Simulation summary

wurtzite indium phosphide in P63mc, no. 186
functional: HSE
calculated min. direct gap: 1.44 eV
calculated density: 4.71 g/cm³
energy relative to competing phases: -255 meV/atom
lab value: InP (P63mc): band gap = 1.42 eV (nanostructure, 300 K, photoluminescence); InP (zincblende, F-43m): density = 4.8 g/cm³

Cl4 I2 Mg3 in Cmce, no. 64
functional: HSE
calculated min. direct gap: 5.70 eV

Bi1 Ca1 Cs1 in P63/mmc, no. 194
functional: HSEsol
calculated min. direct gap: 0.58 eV
calculated density: 4.56 g/cm³
energy relative to competing phases: 227 meV/atom

Cd1 Sc2 Te5 Tl2 in P3m1, no. 156
functional: HSE
calculated min. direct gap: 1.42 eV
calculated density: 6.36 g/cm³
energy relative to competing phases: 23 meV/atom

Ba1 F1 Li1 Se1 in P4/nmm, no. 129
functional: r2SCANh
calculated min. direct gap: 4.26 eV
calculated density: 4.68 g/cm³
energy relative to competing phases: 46 meV/atom

F5 Li1 Mn2 in I-42m, no. 121
functional: r²SCAN
calculated min. direct gap: 3.36 eV

Ni5 O6 in C2/m, no. 12
functional: r2SCAN+U
calculated min. direct gap: 0.67 eV

O7 S1 Te1 Th1 in P21/c, no. 14
functional: HSE
calculated min. direct gap: 5.89 eV
calculated E_gap with SO coupling: 5.76 eV

aragonite calcium carbonate in Pnma, no. 62
functional: HSE
calculated min. direct gap: 6.22 eV

shortite Na2Ca2(CO3)3
functional: HSE
calculated min. direct gap: 6.66 eV
lab value: optical gap = 6.05 eV (powder, UV cutoff edge in diffuse reflectance)

Bi1 Cl1 O2 Pb1 in Cmcm, no. 63
functional: HSE
calculated min. direct gap: 3.09 eV
lab value: optical gap = 2.45 eV (at an unstated temperature, by diffuse reflectance, on a powder)

beryllium molybdate in P3121, no. 152
functional: HSE
calculated min. direct gap: 5.64 eV

RbAu2As in I41/amd
functional: HSE
calculated min. direct gap: 1.34 eV

AgBiS2 in P-3m1
functional: HSE
calculated min. direct gap: 1.83 eV

Lu2MnFeO6 in P21/c
functional: r2SCAN+U
calculated min. direct gap: 1.05 eV

LuAsO3 in R-3
functional: HSE
calculated min. direct gap: 5.04 eV

rubidium niobate in P4mm, no. 99
functional: HSE
calculated min. direct gap: 3.74 eV

As2 Ir3 P4 in P21/c, no. 14
functional: HSE
calculated min. direct gap: 1.78 eV
calculated E_gap with SO coupling: 1.16 eV

otavite (CdCO3) in R-3c
functional: PBE0
calculated min. direct gap: 6.35 eV
calculated density: 4.94 g/cm³
energy relative to competing phases: -208 meV/atom
lab value: density = 4.96 g/cm³

Ba1 Cr1 O6 Re1 in P312, no. 149
functional: r2SCAN+U
calculated min. direct gap: 1.50 eV

Br1 Cl1 Pt1 in P21, no. 4
functional: r2SCAN+rVV10
calculated min. direct gap: 1.34 eV

CdZn3Te4 in Pm
functional: HSEsol
calculated min. direct gap: 1.92 eV
calculated density: 5.78 g/cm³
energy relative to competing phases: 14 meV/atom

RbCrMo2O8 in P-3
functional: HSE
calculated min. direct gap: 4.39 eV

silver iodide in R3m, no. 160
functional: HSE
calculated min. direct gap: 2.33 eV
lab value: AgI (P63mc): band gap = 2.8 eV